Calculated properties

- Cs2CmF6 (P-3m1): r²SCAN magnitude of the Cm spin magnetic moment with spin-orbit coupling 5.26 μB, net μ_spin (SOC) 5.80 μB per formula unit
- Hf2AlC (R-3m): r²SCAN single-crystal elastic constant C11 308 GPa, single-crystal elastic constant C12 60.0 GPa, single-crystal elastic constant C13 66.8 GPa, single-crystal elastic constant C33 260 GPa, single-crystal elastic constant C44 90.9 GPa, single-crystal elastic constant C14 36.4 GPa
- MgAgIn (P-62m): r²SCAN single-crystal elastic constant C11 113 GPa, single-crystal elastic constant C12 43.8 GPa, single-crystal elastic constant C13 43.7 GPa, single-crystal elastic constant C33 73.4 GPa, single-crystal elastic constant C44 3.4 GPa
- K2Fe2(SO4)3 (P212121): r2SCAN+U atomic volume 13 Å³/atom [experiment: K2Fe2(SO4)3 (P213): volume 13.18 Å³/atom (293 K, diffraction)]
- LaHf2Sn (Cmcm): r²SCAN bandgap calculated with spin–orbit coupling (SOC) 0.00 eV
- LaIrC2 (Cc): r²SCAN zz component of the La electric-field-gradient tensor in its principal axis system -4.23 ×10²¹ V/m², lanthanum electric field gradient (EFG) asymmetry parameter 0.87, abs(C_Q) for La 21.1 MHz, highest NQR transition frequency for La 4.14 MHz
- Sr3Pt3Ga8 (Immm): r²SCAN interband contribution to ε_2 at 0.5 eV 41, interband contribution to ε_2 at 0.75 eV 39, interband contribution to ε_2 at 1 eV 36, interband contribution to ε_2 at 1.25 eV 29, interband contribution to ε_2 at 1.5 eV 26, interband contribution to ε_2 at 2 eV 23
- Ni2SeS3 (P-3m1): HSE06 calculated bandgap 0.0 eV
- Ag3Ga (Imm2): r²SCAN average imaginary part of the interband relative permittivity (800–2500 nm) 32
- SrMg3SnN4 (Cm): r²SCAN electron effective mass 0.23 mₑ
- La2ScPt3Si4 (P-4m2): r²SCAN number of electrons in occupied 5d states per La atom 2.2, band center ε_5d − E_F of occupied La states -2.75 eV, number of electrons in occupied 4f states per La atom 0.2, band center ε_4f − E_F of occupied La states -1.82 eV, number of electrons in occupied 3d states per Sc atom 1.8, band center ε_3d − E_F of occupied Sc states -1.99 eV
- Cs2ZrF6 (cesium hexafluorozirconate) (P-3m1): r²SCAN number of electrons in occupied 5p states per Cs atom 5.9, cesium 5p band centre (filled states only, valence band top at zero) -3.81 eV, number of electrons in occupied 4d states per Zr atom 1.5, zirconium 4d band centre (filled states only, valence band top at zero) -1.79 eV, number of electrons in occupied 2p states per F atom 5.6, fluorine 2p band centre (filled states only, valence band top at zero) -0.78 eV